With r²SCAN, we obtain for orthorhombic Ta5VRhSb [Pmm2, #25] a compression modulus of 203 GPa. With SevenNet-l3i5 (machine-learned potential), we obtain for rhombohedral AuInSe2 [R-3m, #166] (remark: without LO-TO splitting) a highest-frequency Γ mode without LO–TO splitting of 125 cm-1. With MACE-MPA-0 (machine-learned potential), we obtain for hexagonal Y2Co6Al3B [P-6m2, #187] a softest optical mode frequency at q = 0 (negative if unstable) of 48.46 cm-1. With MACE-MPA-0+D3(BJ) (machine-learned potential), we obtain for MgCu2SiS4 [Pmn21] (+0.75% biaxial strain in the (100) plane) an energy difference ΔE with respect to the unstrained lattice of 0.699 meV atom⁻¹ and a mean in-plane normal stress in the tension-positive convention of 0.808 GPa. Calculations on triclinic C14H14Cl2HgN2O [P-1, #2] with rVV10 yield an atomic volume of 11 Å³ per atom. When it is measured, the volume is 11.55 Å³/atom (293 K, diffraction). Calculations on monoclinic FeMnO3 [P21/m, #11] (P = 4 GPa) with LDA yield a net magnetization of 1.4 μB per atom. Calculations on tetragonal Ni7Ga [I4/mmm, #139] with BLYP (remark: doubtful: it includes the strain energy of another functional's geometry) yield an E_form of 0.0 eV/atom. With SCAN, we obtain for ZrIrCuAl [F-43m] a reflectivity R(λ = 589 nm) of 43.20 %, an index of refraction n for 589 nm light of 4.101, a 589 nm extinction coefficient of 1.692, an index of refraction n for 193 nm light of 1.969 and a 193 nm extinction coefficient of 2.669. Calculations on monoclinic Li2SnGeSe4 [Cm, #8] with r²SCAN (remark: doubtful) yield a hole conductivity effective mass (directional harmonic mean) of 0.490 m_e. With HSE06, we obtain for Ni3Si [Pm-3m] a density of states within about 0.2 eV of the Fermi energy of 0.329 states/eV per atom, a Fermi-surface average of vF of 1.933 10⁵ m/s, a VRH shear modulus G of 110.8 GPa, a polycrystalline Young's modulus (Hill) of 287.1 GPa, a C11 of 338.1 GPa and a C12 of 183.4 GPa. Experiment gives it a Young's modulus of 139.3 GPa. With r²SCAN, we obtain for tetragonal TiVO4 [I41md, #109] (+2% [100] uniaxial strain) a lattice constant c of 5.828 angstrom, a volumetric mass density of 4.380 g/cm³, a mean distance to the closest neighbouring atom of 1.854 angstrom, a shortest V–X distance (X in the first shell) of 1.820 angstrom and a longest V bond length in the first coordination shell of 2.045 angstrom. Calculations on monoclinic Cr2TiNbN4 [P2/m, #10] (parallel spins) with WC yield a density of states within about 0.4 eV of the Fermi energy of 0.431 states/eV per atom, a spin polarisation in the vicinity of the Fermi level of -13.73 % and a largest single-site spin moment (m_max) of 1.992 Bohr magnetons. With HSE06, we obtain for orthorhombic CaPdSi3 [Cmmm, #65] an E_form of -0.5 eV/atom. Calculations on monoclinic CaV2O6 (calcium metavanadate) [C2/m, #12] (-0.5% [010] uniaxial strain) with MS0 yield a computed smallest direct gap of 3.302 eV. With r²SCAN, we obtain for tetragonal NbNi2Fe [P4/mmm, #123] a softest optical mode frequency at q = 0 (negative if unstable) of 134.2 cm-1. Calculations on orthorhombic MgCdZn3Se5 [Imm2, #44] with rSCAN (remark: doubtful: it includes the strain energy of another functional's geometry) yield an E_form of -0.9 eV/atom. With GW (G₀W₀@HSE06), we obtain for tetragonal ordered MgS0.5Se0.5 [I41/amd, #141] a computed VBM–CBM gap of 3.9 eV. With r²SCAN, we obtain for anatase-type ZrO2 [I41/amd] an atomic volume of 14 Å³ per atom. In the lab, ZrO2 (P21/c) shows a volume of 11.88 Å³/atom (diffraction). Calculations on IrGe [C2/m] with rVV10 yield a computed VBM–CBM gap of 0.0 eV. Measurements on IrGe (phase not stated) find a band gap of 0 eV (a metal, no gap). Calculations on monoclinic CaGeAs2O8 [C2/m, #12] with r²SCAN yield an avg. NN distance at the Ca site (10 neighbors) of 2.733 angstrom. With MACE-MPA-0+D3(BJ) (machine-learned potential), we obtain for rhombohedral Sr2SiGeH12 [R-3m, #166] (ε_biax = +1.2% in the (0001) plane) an atomic volume of 11 Å³ per atom. With r²SCAN, we obtain for tetragonal HgNiC4N4S4 [I-4, #82] a net magnetization of 0.1 μB per atom. With vdW-DF-C09, we obtain for TiBi2FeO6 [R-3] an atomic volume of 12 Å³ per atom. With HSE06+D3, we obtain for monoclinic C2H8MgN2O4S2 [P21/c, #14] (P = 8 GPa) a lattice constant a of 6.739 angstrom, a unit cell dimension b of 9.057 angstrom, a lattice constant c of 5.928 angstrom, a volumetric mass density of 2.022 g/cm³, a mean distance to the closest neighbouring atom of 1.138 angstrom and a shortest O–X distance (X in the first shell) of 0.971 angstrom. Measurements on C2H8MgN2O4S2 (P21/c) find a = 7.872, c = 7.495 Å (powder XRD, on the paper's own axes). With MS-B86bl, we obtain for MgSc5Ni3Au3 [Imm2] a density of states within about 0.4 eV of the Fermi energy of 0.610 states/eV per atom. With optB88-vdW, we obtain for rhombohedral PdNi2Ge4 [R-3m, #166] a density of states within about 0.2 eV of the Fermi energy of 0.355 states/eV per atom. Calculations on monoclinic Si (elemental silicon) [C2/m, #12] with r²SCAN yield a softest optical mode frequency at q = 0 (negative if unstable) of 96.41 cm-1. Calculations on cubic Rh7Al [Fm-3m, #225] with GFN1-xTB (tight binding) yield an isotropic aggregate VP of 5.306 km s⁻¹, a polycrystalline shear wave velocity of 3.016 km s⁻¹ and an elastic Debye temperature θD of 418.9 K. Calculations on tetragonal CaAuGa6 [P4/mmm, #123] (+3% (001) biaxial strain, out-of-plane dimension fixed) with r²SCAN yield an energy difference ΔE with respect to the unstrained lattice of 12.60 meV atom⁻¹ and a mean in-plane normal stress in the tension-positive convention of 3.512 GPa. With LDA, we obtain for trigonal Al2B2P3As [P3m1, #156] an atomic volume of 16 Å³ per atom. Calculations on hexagonal LaAu [P63/mmc, #194] with r²SCAN yield a density of states within about 0.2 eV of the Fermi energy of 1.036 states/eV per atom and a Fermi-surface average of vF of 2.599 10⁵ m/s. Calculations on orthorhombic Ga2CrTeO8 [Cmmm, #65] (ε_biax = +2.4% in the (001) plane) with TM (remark: doubtful: the cell isn't fully relaxed) yield a net magnetization of 0.2 μB per atom.